According to PBEsol, Y2In3Ga3N8 in P3m1 has a V/N of 14.5 Å³/atom. At the r2SCAN level, Hg3SSeTe in Cm (using the Cd3SSeTe cell parameters) shows a mean nearest-neighbour distance of 2.617 Å and an avg. NN distance at the Hg site (4 neighbors) of 2.682 Å. According to HSE06, TiMnAu4 in Cmmm has a density of electronic states g(E) within roughly 0.4 eV on either side of the Fermi level of 0.286 states/eV per atom, a DOS spin polarization near EF of 12.93 %, a highest spin moment of any atom of 4.513 μ_B and an excess enthalpy over a mechanical mixture of I4/mmm MnAu2 and I4/mmm TiAu2 of -10.14 meV atom⁻¹. At the r²SCANh level, KNa2AsS4 in I-42m shows a calculated band-gap energy of 3.11 eV. According to r2SCAN, NaGaGeSeS3 in P1 has a conduction-band effective mass of 0.46 mₑ. At the PET-OMat-S (machine-learned potential) level, Sr2Ag8ZnHg in P-6m2 shows a Debye temperature ΘD from the average sound velocity of 181.5 K. As measured, GaAl2N3 (alloy, P63mc) has a refractive index of 2.174 (film, in the basal plane, prism coupling at 632.8 nm). According to PBEsol, GaAl2N3 in I-4m2 (-4.5% uniaxial strain along [001]) has a lowest q = 0 optical phonon frequency ν_opt (minus sign if imaginary) of 218.2 cm^-1, an average high-frequency dielectric constant of 4.996, a directionally averaged long-wavelength refractive index of 2.235 and a refractive index difference ne − no of 0.001. At the MS0 level, RbTlSe in R3m shows a formation energy of -0.76 eV atom⁻¹. At the r²SCAN+rVV10 level, MgPbSSe in P-6m2 (remark: doubtful) shows a conduction-band effective mass of 0.69 mₑ. At the PBEsol level, SrCaIr4Ge4 in Cmmm shows a density of electronic states g(E) within roughly 0.4 eV on either side of the Fermi level of 0.300 states/eV per atom, a VRH shear modulus G of 74.02 GPa, an E_Hill of 185.0 GPa, a highest Gamma-point phonon wavenumber of the calculated cell of 269.3 cm^-1, an excess enthalpy over a mechanical mixture of I4/mmm SrIr2Ge2 and I4/mmm CaIr2Ge2 of 2.669 meV atom⁻¹ and a ν (Hill average) of 0.250. According to HSE06, Y2CuAgSn in Pm has a V/N of 22.7 Å³/atom. At the DD-RSH-CAM level, AgZn2GaS4 in I-42m shows a calculated band-gap energy of 3.28 eV. At the r²SCAN+rVV10 level, HfZn in P4/nmm shows a formation energy of -0.17 eV atom⁻¹. According to PBEsol, Ca2Zn2SiAl in P-6m2 has a calculated band-gap energy of 0.00 eV. According to MS-PBEl, BaSr3AsGe3 in Pmm2 (remark: doubtful: it includes the strain energy of another functional's geometry) has a formation energy of -0.68 eV atom⁻¹. At the PBE0 level, Sr3SSe2 in P-3m1 shows a calculated smallest direct gap of 4.367 eV. At the HSE06 level, CoIrNi4Cu2 in I4/mmm shows a net magnetization of 0.76 μB/atom. According to vdW-DF2, antiperovskite Ca3SnO in Pm-3m (remark: without LO-TO splitting) has a highest optical phonon frequency at Γ of 282 cm^-1. According to vdW-DF-cx, BaSr4O5 in C2/m has a formation energy of -3.02 eV atom⁻¹. As measured, unstrained VSe (NiAs type, P63/mmc) has a = 3.58, c = 5.98 Å. According to r2SCAN, VSe in P63/mmc (-0.8% biaxial strain in the (0001) plane) (remark: not the ground state) has a lattice constant a of 3.759 Å, a c-axis lattice parameter of 6.238 Å, a calculated density of 5.654 g/cm^3, a mean nearest-neighbour distance of 2.672 Å, a shortest bond length from V to its first coordination sphere of 2.672 Å and a longest V bond length in the first coordination shell of 3.119 Å. According to HSE06, TaNb7 in P4/mmm has a density of electronic states g(E) within roughly 0.2 eV on either side of the Fermi level of 1.200 states/eV per atom. According to HSE06, Zn5S3Se2 in R3m (remark: doubtful: it includes the strain energy of another functional's geometry) has a formation energy of -0.92 eV atom⁻¹. According to LDA (VWN), Sc3As2S in Immm (remark: doubtful: the average over energy may be far from the value at the Fermi level itself, and can even change the other way) has a density of electronic states g(E) within roughly 0.2 eV on either side of the Fermi level of 0.314 states/eV per atom. According to PBEsol, Sn3Si3N8 in R-3m has a V/N of 10.6 Å³/atom. According to PBEsol, CsNaS in P6_3/mmc has a B0 of 21 GPa. According to PET-OMAD-S+D3(BJ) (machine-learned potential), Cu2ZnSnS3Se in P1 (uniaxial [010] strain of +2%) has a strain energy of 1.029 meV atom⁻¹ and a σ (uniaxial, tension positive) of 0.874 GPa. At the PBEsol level, Mg4Hg2Se4TeS in Cm shows a lowest q = 0 optical phonon frequency ν_opt (minus sign if imaginary) of 22.41 cm^-1. At the MACE-MPA-0+D3(BJ) (machine-learned potential) level, AgCoSe2 in C2/m shows a V/N of 19.2 Å³/atom. At the r2SCAN level, Y6Zn4InGa in C2/m shows an avg. NN distance at the In site (8 neighbors) of 3.186 Å. According to MACE-MPA-0+D3(BJ) (machine-learned potential), silicon phosphide in R3m has a ΔE relative to R-3m of -12.88 meV atom⁻¹. At the PBEsol level, InGa4P3Sb2 in R3m shows a V/N of 24.4 Å³/atom. At the r2SCAN level, VWAgPt in Pmmm shows a density of electronic states g(E) within roughly 0.2 eV on either side of the Fermi level of 0.973 states/eV per atom, an average vF of 3.360 10⁵ m/s, a direction-averaged Drude plasma frequency of 5.189 eV and a ⟨ρλ⟩ (orientational average) of 7.553 10⁻¹⁶ Ω m².